Simulation summary

Crystal & Space group & System & Theory & Result & lab value \\
\hline
Na$_2$ZnGe & Cmcm & - & DFT-PBE & unit-cell parameter a 9.244 Å; lattice constant b 7.439 Å; cell parameter along the c axis 5.522 Å; density ρ 3.218 g/cc; mean distance to the closest neighbouring atom 2.799 Å & a = 9.192, b = 7.42, c = 5.5 Å (167 K, diffraction, on the paper's own axes) \\
B$_6$N$_5$P & R3 & -1.2% biaxial strain in the (0001) plane & DFT-PBEsol & unit-cell parameter a 4.562 Å; cell parameter along the c axis 13.28 Å; density ρ 3.451 g/cc; mean distance to the closest neighbouring atom 1.595 Å; minimum first-shell distance around P 1.807 Å; maximum distance from P to its first-shell neighbors 1.816 Å & - \\